When a two-dimensional crystal of BiSbSe$_3$ is calculated with PBE (remark: doubtful), the electron affinity is 5.0 eV.
When hexagonal HfZr$_5$N$_6$ (P-6m2) is calculated with PET-OMAD-S (machine-learned potential), the volume is 12 Å³/atom.
We ran PBEsol on Li2InSb (P4/mmm) (+2.4% biaxial strain in the (001) plane) (remark: doubtful) and found that its mean Fermi velocity is 9.145 10⁵ m/s.
When RuGeS4 (Cmmm) (at 2.5 GPa) is calculated with PBEsol, the lattice constant a is 7.541 Å, the lattice constant b is 7.628 Å, the lattice constant c is 3.667 Å, the density is 4.754 g/cm³, the mean distance to the nearest neighbour is 2.323 Å and the mean distance from the Ge site to its 6 nearest neighbours is 2.364 Å.
When trigonal Zr$_2$HfSe$_6$ (P-3m1) is calculated with PBE, the formation energy is -1.0 eV/atom.
We ran PBE on tetragonal Cs$_2$AuGaI$_6$ (P4/mmm) and found that its volume is 41 Å³/atom.
When B2 CuZn is calculated with PBE, the density is 8.190 g/cm³, the mean distance to the nearest neighbour is 2.570 Å, the lattice constant a is 2.968 Å and the mean distance from the Cu site to its 8 nearest neighbours is 2.570 Å. When CuZn (Pm-3m) is measured, the density is 8.32 g/cm³ (zhanghengite, calculated from X-ray cell) and a = 2.94 Å (β', B2, phase below 450 °C).
We ran LDA on trigonal MoWN$_2$ (P3m1) and found that its density of states within about 0.4 eV of the Fermi level is 0.460 states/eV per atom.
When tetragonal CaCuS$_2$ (P4/mmm) is calculated with PBE, the density is 3.462 g/cm³, the mean distance to the nearest neighbour is 2.476 Å, the lattice constant a is 4.614 Å, the lattice constant c is 3.779 Å and the mean distance from the S site to its 2 nearest neighbours is 2.307 Å.
We ran PBE on tetragonal TaPtGe (P4/nmm) and found that its volume is 17 Å³/atom.
We ran PBE on Heusler Ni$_2$MnSb (Fm-3m) and found that its net magnetic moment is 1.0 μB/atom. When it is measured, the saturation moment per atom is 0.88 μB (L2_1).
We ran PBE+U on monoclinic KAgV$_2$O$_6$ (C2/c) and found that its largest spin moment on one atom is 0.000 μB.
When PtCdSeTe (P4/mmm) is calculated with PBEsol (remark: doubtful), the mean Fermi velocity is 9.009 10⁵ m/s.
When monoclinic TiPtTe$_4$ (P2/m) is calculated with PBE+D3(BJ), the density of states within about 0.2 eV of the Fermi level is 0.590 states/eV per atom, the spin polarisation near the Fermi level is 19.73 % and the largest spin moment on one atom is 0.190 μB.
We ran PBE+D3 on trigonal In$_3$As$_2$P (P3m1) and found that its volume is 28 Å³/atom.
We ran PBE+D3(BJ) on wurtzite gallium arsenide (P6$_3$mc) (biaxially strained by +1.2% in the (0001) plane) (remark: without LO-TO splitting) and found that its highest zone-center phonon frequency is 264 cm-1. When GaAs (P63mc) is measured, the highest zone-centre phonon is 267 cm⁻¹ (nanostructure, Raman scattering at room temperature).
We ran revPBE on Ni2GaBi (Pmn21) (-1.6% biaxial strain in the (001) plane) and found that its density of states within about 0.2 eV of the Fermi level is 0.592 states/eV per atom.
We ran PBE on trigonal GeSi$_5$C$_6$ (P3m1) and found that its density is 3.663 g/cm³, its mean distance to the nearest neighbour is 1.902 Å, its lattice constant a is 3.120 Å, its lattice constant c is 15.33 Å and its mean distance from the Ge site to its 4 nearest neighbours is 1.954 Å.
We ran PBE on tetragonal MgVPBr (P4/mmm) (remark: doubtful) and found that its density of states within about 0.4 eV of the Fermi level is 0.670 states/eV per atom.
We ran rev-vdW-DF2 on trigonal Sc$_2$Ge$_2$Te$_5$ (P-3m1) and found that its theoretical smallest direct gap is 0.762 eV.
We ran PBE on GaAlAsSb (P3m1) (-0.8% uniaxial strain along [0001]) and found that its mean transverse strain is 0.141 %.
We ran vdW-DF-cx on hexagonal Be$_5$Zn (P6/mmm) (remark: doubtful: the result may have an error that comes from the set-up or the analysis) and found that its lowest optical phonon at the zone centre (negative if imaginary) is 463.3 cm⁻¹.
When cubic Li$_2$TaNbO$_6$ (Fm-3m) (at 2.5 GPa) is calculated with mBJ (remark: doubtful), the hole mass (harmonic mean over directions) is 1.892 m_e.
When hexagonal yttrium dicarbide (P6/mmm) is calculated with rSCAN (remark: doubtful), the mean Fermi velocity is 6.901 10⁵ m/s.
We ran PBEsol on NiAs-type scandium monotelluride (P6$_3$/mmc) and found that its resistivity times mean free path, ρλ (in the basal plane) is 22.46 10⁻¹⁶ Ω m² and its resistivity times mean free path, ρλ (along c) is 12.43 10⁻¹⁶ Ω m².
We ran PET-OMat-S+D3(BJ) (machine-learned potential) on monoclinic W$_4$SSe$_6$Te (Cm) (-2.25% (100) biaxial strain, out-of-plane dimension fixed) and found that its energy relative to the unstrained cell is 14.98 meV/atom and its mean in-plane stress, positive in tension is -5.527 GPa.
We ran PET-OMat-S (machine-learned potential) on hexagonal iron telluride and found that its volume is 19 Å³/atom. Experimentally, FeTe (P63/mmc) has a volume of 17.67 Å³/atom (diffraction).
When orthorhombic MgZnO$_2$ (Pmn2$_1$) is calculated with rigid-ion Morse (force field), the energy relative to the Cm order is -0.472 meV/atom.
When rhombohedral HfSi$_3$O$_8$ (R3m) is calculated with r²SCAN, the theoretical band gap is 5.0 eV.
When 3C-silicon carbide (F-43m) (biaxially strained by +1.5% in the (001) plane) is calculated with revPBE, the hole mass (harmonic mean over directions) is 0.500 m_e, the energy relative to the unstrained cell is 5.629 meV/atom and the mean in-plane stress, positive in tension is 6.031 GPa. In the lab, unstrained SiC (3C, F-43m) shows a hole mass of 0.45 m_e.
When orthorhombic SnSi$_3$CGe$_3$ (Amm2) (uniaxial strain ε = +2% along [010]) is calculated with PBEsol, the longest distance from Ge to its first shell of neighbours is 2.662 Å.
We ran PBE on LiSrNb2O6 (Cmmm) and found that its volume is 13 Å³/atom.